DFT results

formula & symmetry & case & functional & remark & calculated band gap E$_g$ [eV] & observed \\
\hline
In$_2$GaAlSe$_4$ & C2, no. 5 & - & MN15-L & - & 1.68 & - \\
GaAl$_2$P$_2$As & I$\bar{4}$m2, no. 119 & uniaxial strain ∥ [110]: +1.5% & r²SCAN & - & 1.79 & - \\
LaAu4Pd & F-43m & - & PBEsol & - & 0.00 & - \\
Ca2HgNSb & P4/mmm & - & HSE12 & - & 0.00 & - \\
Sr$_4$Li$_3$AgAs$_4$ & Imm2, no. 44 & - & RS-DDH+SOC & - & 1.38 & - \\
wolframite-type NiMoO4 & P2/c & -1% biaxial strain in the (010) plane & PBEsol+DMFT & not the ground state & 2.67 & unstrained NiMoO4 (P2/c): band gap = 1.7 eV (polycrystal, 295 K, optical reflectance edge) \\
SrCaZn2Si2 & P-3m1 & - & PBEsol & - & 0.00 & - \\
Ga$_4$P$_3$Sb & P$\bar{4}$3m, no. 215 & - & LDA & - & 0.29 & - \\